Calculations on TaWVP3 in Cm with r²SCAN yield a V/N of 14.6 Å3/atom.
With PET-OMat-S (machine-learned potential), we obtain for Sc2Sb2SeSTe4 in Imm2 a V/N of 28.9 Å3/atom.
As measured, In (I4/mmm) has a volume of 25.49 Å³/atom (diffraction). With LAK, we obtain for In (indium) in Pm-3m a V/N of 32.0 Å3/atom.
Calculations on Al3As3BSb in Ima2 with GGA-PBEsol yield a V/N of 21.8 Å3/atom.